1. LaZn₂PN₄ in #121: an estimate of Ce³⁺'s light (r2SCAN+U ΔSCF and a learned potential's force constants) estimated Stokes shift of Ce³⁺ 0.13 eV, estimated width of each of Ce³⁺'s two emission bands at 300 K 150 meV
2. NaSr₄B₃N₆ in #229: an estimate of Ce³⁺'s light (r2SCAN+U ΔSCF and a learned potential's force constants) estimated Stokes shift of Ce³⁺ 0.21 eV, estimated width of each of Ce³⁺'s two emission bands at 300 K 187 meV
3. pseudowollastonite-type strontium metagermanate in #15: an estimate of Ce³⁺'s light (r2SCAN+U ΔSCF and a learned potential's force constants) estimated Stokes shift of Ce³⁺ 0.41 eV, estimated width of each of Ce³⁺'s two emission bands at 300 K 253 meV
4. Lu(SeO3)F in P21/c: an estimate of Ce³⁺'s light (r2SCAN+U ΔSCF and a learned potential's force constants) estimated Stokes shift of Ce³⁺ 0.36 eV, estimated width of each of Ce³⁺'s two emission bands at 300 K 250 meV
5. Rb2CaH4 in I4/mmm: an estimate of Ce³⁺'s light (PBEsol ΔSCF and a learned potential's force constants) estimated Stokes shift of Ce³⁺ 0.32 eV, estimated width of each of Ce³⁺'s two emission bands at 300 K 341 meV
6. Ca(OH)2 in P21/c: an estimate of Ce³⁺'s light (r2SCAN+U ΔSCF and a learned potential's force constants) estimated Stokes shift of Ce³⁺ 0.36 eV, estimated width of each of Ce³⁺'s two emission bands at 300 K 257 meV
7. SrMg₃SiN₄ in #88: an estimate of Ce³⁺'s light (r2SCAN+U ΔSCF and a learned potential's force constants) estimated Stokes shift of Ce³⁺ 0.23 eV, estimated width of each of Ce³⁺'s two emission bands at 300 K 188 meV
8. CF-type calcium monoaluminate: an estimate of Ce³⁺'s light (r2SCAN+U ΔSCF and a learned potential's force constants) estimated Stokes shift of Ce³⁺ 0.37 eV, estimated width of each of Ce³⁺'s two emission bands at 300 K 252 meV
9. calcite calcium carbonate: an estimate of Ce³⁺'s light (r2SCAN+U ΔSCF and a learned potential's force constants) estimated Stokes shift of Ce³⁺ 0.25 eV, estimated width of each of Ce³⁺'s two emission bands at 300 K 204 meV
10. NaYSe2 in Pmmn: an estimate of Ce³⁺'s light (PBEsol ΔSCF and a learned potential's force constants) estimated Stokes shift of Ce³⁺ 0.29 eV, estimated width of each of Ce³⁺'s two emission bands at 300 K 208 meV
11. NaCaLuF₆ in #143: an estimate of Ce³⁺'s light (r2SCAN+U ΔSCF and a learned potential's force constants) estimated Stokes shift of Ce³⁺ 0.28 eV, estimated width of each of Ce³⁺'s two emission bands at 300 K 212 meV
12. Gd2ICl5 in Pm: an estimate of Ce³⁺'s light (PBEsol ΔSCF and a learned potential's force constants) estimated Stokes shift of Ce³⁺ 0.25 eV, estimated width of each of Ce³⁺'s two emission bands at 300 K 192 meV
13. double perovskite Ba₂CaTeO₆: an estimate of Ce³⁺'s light (r2SCAN+U ΔSCF and a learned potential's force constants) estimated Stokes shift of Ce³⁺ 0.32 eV, estimated width of each of Ce³⁺'s two emission bands at 300 K 274 meV
14. M-type lutetium orthotantalate in #15: an estimate of Ce³⁺'s light (PBEsol ΔSCF and a learned potential's force constants) estimated Stokes shift of Ce³⁺ 0.36 eV, estimated width of each of Ce³⁺'s two emission bands at 300 K 270 meV
15. La₂SiO₄Se in #57: an estimate of Ce³⁺'s light (PBEsol ΔSCF and a learned potential's force constants) estimated Stokes shift of Ce³⁺ 0.17 eV, estimated width of each of Ce³⁺'s two emission bands at 300 K 169 meV
16. lutetium disilicate in #96: an estimate of Ce³⁺'s light (r2SCAN+U ΔSCF and a learned potential's force constants) estimated Stokes shift of Ce³⁺ 0.49 eV, estimated width of each of Ce³⁺'s two emission bands at 300 K 285 meV
17. KGdS₂ in #166: an estimate of Ce³⁺'s light (PBEsol ΔSCF and a learned potential's force constants) estimated Stokes shift of Ce³⁺ 0.21 eV, estimated width of each of Ce³⁺'s two emission bands at 300 K 183 meV
18. Gd2OSe2 in Pnma: an estimate of Ce³⁺'s light (PBEsol ΔSCF and a learned potential's force constants) estimated Stokes shift of Ce³⁺ 0.32 eV, estimated width of each of Ce³⁺'s two emission bands at 300 K 220 meV
19. langasite-type La₃Ga₅HfO₁₄: an estimate of Ce³⁺'s light (r2SCAN+U ΔSCF and a learned potential's force constants) estimated Stokes shift of Ce³⁺ 0.37 eV, estimated width of each of Ce³⁺'s two emission bands at 300 K 241 meV
20. LiGdO₂ in #62: an estimate of Ce³⁺'s light (PBEsol ΔSCF and a learned potential's force constants) estimated Stokes shift of Ce³⁺ 0.27 eV, estimated width of each of Ce³⁺'s two emission bands at 300 K 224 meV
21. Ca₄Al₂Si₂O₁₁ in #5: an estimate of Ce³⁺'s light (r2SCAN+U ΔSCF and a learned potential's force constants) estimated Stokes shift of Ce³⁺ 0.50 eV, estimated width of each of Ce³⁺'s two emission bands at 300 K 281 meV
22. orthorhombic gadolinium orthoaluminate: an estimate of Ce³⁺'s light (r2SCAN+U ΔSCF and a learned potential's force constants) estimated Stokes shift of Ce³⁺ 0.23 eV, estimated width of each of Ce³⁺'s two emission bands at 300 K 205 meV
23. Li₂SrSnS₄ in #121: an estimate of Ce³⁺'s light (r2SCAN+U ΔSCF and a learned potential's force constants) estimated Stokes shift of Ce³⁺ 0.10 eV, estimated width of each of Ce³⁺'s two emission bands at 300 K 122 meV
24. distrontium zinc disilicate in #113: an estimate of Ce³⁺'s light (r2SCAN+U ΔSCF and a learned potential's force constants) estimated Stokes shift of Ce³⁺ 0.19 eV, estimated width of each of Ce³⁺'s two emission bands at 300 K 178 meV
25. Sr₃Ga₂N₄ in #52: an estimate of Ce³⁺'s light (PBEsol ΔSCF and a learned potential's force constants) estimated Stokes shift of Ce³⁺ 0.24 eV, estimated width of each of Ce³⁺'s two emission bands at 300 K 201 meV
26. Ba₂SrTeO₆ in #12: an estimate of Ce³⁺'s light (r2SCAN+U ΔSCF and a learned potential's force constants) estimated Stokes shift of Ce³⁺ 0.35 eV, estimated width of each of Ce³⁺'s two emission bands at 300 K 271 meV
27. Gd3(BO3)2F3 in C2/c: an estimate of Ce³⁺'s light (r2SCAN+U ΔSCF and a learned potential's force constants) estimated Stokes shift of Ce³⁺ 0.47 eV, estimated width of each of Ce³⁺'s two emission bands at 300 K 277 meV
28. GdSeI in Pmmn: an estimate of Ce³⁺'s light (PBEsol ΔSCF and a learned potential's force constants) estimated Stokes shift of Ce³⁺ 0.26 eV, estimated width of each of Ce³⁺'s two emission bands at 300 K 197 meV
29. tetragonal barium tungsten oxide: an estimate of Ce³⁺'s light (r2SCAN+U ΔSCF and a learned potential's force constants) estimated Stokes shift of Ce³⁺ 0.24 eV, estimated width of each of Ce³⁺'s two emission bands at 300 K 199 meV
30. tetragonal barium dioxide: an estimate of Ce³⁺'s light (PBEsol ΔSCF and a learned potential's force constants) estimated Stokes shift of Ce³⁺ 0.61 eV, estimated width of each of Ce³⁺'s two emission bands at 300 K 341 meV
31. Na₃GdI₂Br₄ in #5: an estimate of Ce³⁺'s light (r2SCAN+U ΔSCF and a learned potential's force constants) estimated Stokes shift of Ce³⁺ 0.08 eV, estimated width of each of Ce³⁺'s two emission bands at 300 K 112 meV
32. HeLu₂Hf₂O₇ in #227: an estimate of Ce³⁺'s light (r2SCAN+U ΔSCF and a learned potential's force constants) estimated Stokes shift of Ce³⁺ 0.19 eV, estimated width of each of Ce³⁺'s two emission bands at 300 K 170 meV